Computed values

PBEsol gives tetragonal Ag4Mg5Tl (P4/mmm) (+1.5% biaxial strain in the (001) plane) a volume of 19.2 Å³ per atom.

r2SCAN+D3(BJ) gives MoF6 (P-31m) (at 0.5 GPa) a volume of 13.2 Å³ per atom. In the lab, MoF6 (Pnma) at ambient pressure shows a volume of 14.84 Å³/atom (diffraction).

MACE-MPA-0 (machine-learned potential) predicts that monoclinic Ba3SrAu2O (C2/m) (-1% uniaxial strain along [010]) has a volume of 33.2 Å³ per atom.

PBEsol predicts that orthorhombic Ba2ZnO3 (Immm) has a volume of 17.1 Å³ per atom. When Ba2ZnO3 (C2/c) is measured, the volume is 17.36 Å³/atom (diffraction).

PET-OMat-S (machine-learned potential) gives tetragonal NiCo2Ge2 (P4/mbm) (at 20 GPa) a volume of 11.3 Å³ per atom.

r2SCAN predicts that tetragonal Rb2CaF2I2 (I4/mmm) has a volume of 29.5 Å³ per atom.

PET-OMat-S+D3(BJ) (machine-learned potential) predicts that cubic silicon tetrafluoride (I-43m) has a volume of 15.9 Å³ per atom. In the lab, it shows a volume of 15.83 Å³/atom (diffraction).

PBEsol gives Y2Zn2Tl (P4/mbm) a volume of 22.1 Å³ per atom.

HSE06 gives cubic SrIn (Pm-3m) a volume of 33.6 Å³ per atom.

PET-OMAD-S (machine-learned potential) predicts that rhombohedral In2GaAlP4 (R3m) (+0.8% biaxial strain in the (0001) plane) has a volume of 23.1 Å³ per atom.

PBEsol predicts that Ca3Li4In2 (C2/m) has a volume of 24.1 Å³ per atom.

r2SCAN predicts that Hf2TaCo9 (R-3m) has a volume of 12.2 Å³ per atom.